Crystal; Space group; Case; measured; Theory; Remark; Result
defect chalcopyrite CdIn₂Se₄; -; +1.2% (100) biaxial strain; -; PET-OMAD-S (machine-learned potential); -; V/N 28.5 Å3/atom
Ag₂MgHgAs₂S₆; P1; -; -; r2SCAN meta-GGA; doubtful; reciprocal of the direction-averaged inverse hole effective mass 1.140 m0
HfZr₃V₂; Fd3̄m; -; -; DFT (PBE); -; E_form 0.12 eV/atom
SnGe₂SiO₈; Imm2; P = 12 GPa; -; r2SCAN meta-GGA; -; electron effective mass 0.31 m0
W2AuAl5; P4/mmm; -; -; PET-OMAD-S (machine-learned potential); -; lowest zone-centre optic mode frequency (negative when imaginary) 13.14 cm-1
CoPd; R3̄m; -; CoPd (alloy, Fm-3m): ordered moment 2 μB (for Co, neutron diffuse scattering); PW91; -; "electronic DOS in a window of about ±0.2 eV centered on the Fermi energy 1.147 states/eV per atom; ⟨vF⟩ 3.422 10⁵ m/s; spin polarization near the Fermi level -76.11 %; largest single-site spin moment (m_max) 1.923 Bohr magnetons"
LiCa₂Mg; Fm3̄m; -1% (001) biaxial strain; -; DFT (PBE); -; V/N 31.3 Å3/atom
MnFeCo₂Ni₄; C2/m; -3.6% uniaxial strain parallel to [001]; -; MEAM (force field); -; "strain energy Es 11.33 meV/atom; uniaxial stress (tension positive) -9.477 GPa"
KScBr₄; Cmmm; -; -; SevenNet-0 (machine-learned potential); -; V/N 37.4 Å3/atom
NaHSeO4; P21/c; +2.4% uniaxial strain along [001], other dimensions held; -; DFT (PBE); -; "strain energy Es 0.599 meV/atom; uniaxial stress (tension positive) 0.717 GPa"
Pb₂ZrTiO₆; Amm2; -1% uniaxial strain parallel to [100]; -; DFT-LDA; -; V/N 13.0 Å3/atom
Pb7GeO8; Cm; -; -; DFT (PBE); -; theoretical band gap Eg 1.03 eV
CdZn₂O₃; Cm; -1% uniaxial strain parallel to [010]; -; HSE06@PBE; -; theoretical band gap Eg 1.73 eV
ScGaO₃; Cm; same cell size and shape as ScAlO₃; -; DFT (PBE); -; theoretical band gap Eg 3.05 eV
CdSiMoO₆; P312; -; -; DFT (PBE); -; theoretical band gap Eg 1.86 eV
RhSi; P2₁/c; -2.25% (001) biaxial strain; -; SCAN; -; electronic DOS in a window of about ±0.2 eV centered on the Fermi energy 0.095 states/eV per atom
Pt₂Ge; P6₃/mmc; P = 5 GPa; -; DFT (PBEsol); -; volumetric strain -2.613 %
NbGaP; P6̄2m; -; -; MACE-MPA-0 (machine-learned potential); -; E_form -0.43 eV/atom
Li₂Nb₄O₁₁; C2/m; P = 6 GPa; -; PBE+D3(BJ); doubtful; reciprocal of the direction-averaged inverse hole effective mass 1.955 m0
TiAg; P-6m2; -; -; r2SCAN meta-GGA; -; theoretical band gap Eg 0.00 eV
Bi₂Te; P3̄m1; -; -; r²SCAN+D3(BJ)-ATM+SOC; doubtful; electronic DOS in a window of about ±0.4 eV centered on the Fermi energy 0.410 states/eV per atom
β-GaSe; P63/mmc; -; highest zone-centre phonon 306.4 cm⁻¹ (hexagonal layered (beta), single crystal, Raman scattering); r²SCAN+D3(BJ); without LO-TO splitting; highest-frequency Γ mode without LO–TO splitting 318 cm-1
LiZnPS4; I-4; at 0.5 GPa; LiZnPS4 (I-4) at ambient pressure: a = 5.738, c = 8.914 Å (diffraction); DFT (PBE); -; "unit-cell parameter a 5.780 Å; c-axis length 9.057 Å; density ρ 2.541 g/cm^3; average nearest-neighbor distance 2.159 Å; shortest S–neighbor distance in the first coordination shell 2.065 Å; maximum first-shell bond length around sulfur 2.065 Å"
CoNi₅O₆; P3̄m1; +2.4% (0001) biaxial strain; -; DFT (PBEsol); -; "unit-cell parameter a 2.973 Å; c-axis length 14.02 Å; density ρ 6.939 g/cm^3; average nearest-neighbor distance 2.073 Å; shortest Co–neighbor distance in the first coordination shell 2.103 Å; maximum first-shell bond length around cobalt 2.103 Å"